DFT results

crystal  symmetry  case  lab value  method  remark  volume [A^3/atom]
Mg2Zn3O5  Cm, #8  biaxial ε_∥ = -1%, (001) plane  -  SevenNet-0 (machine-learned potential)  -  12.3
ZrCr3N4  Cmmm, #65  at 3 GPa  -  PBE  -  9.7
B1 KF  -  uniaxial [001] strain of -2%  unstrained KF (Fm-3m): volume 19.11 Å³/atom (diffraction)  r²SCAN+D3(BJ)-ATM  -  18.3
Pt3Ta2Se8  Pbam, #55  biaxial ε_∥ = -1%, (001) plane  -  SevenNet-0+D3(BJ) (machine-learned potential)  -  20.7
HfZr3S2Se6  Pm, #6  uniaxial [010] strain of +3%  -  GFN1-xTB (tight binding)  doubtful: it relaxed to a cell whose proportions differ from the given one's by over 8%  24.3
Cd6S3Se2Te  Cm  +0.8% uniaxial strain along [010]  -  Stillinger-Weber (force field)  -  27.3
K2TaNbO6  Pm, #6  -  -  PBE  -  13.3
BaAlGe  P-6m2, #187  biaxial ε_∥ = +0.75%, (0001) plane  -  PBEsol  -  27.9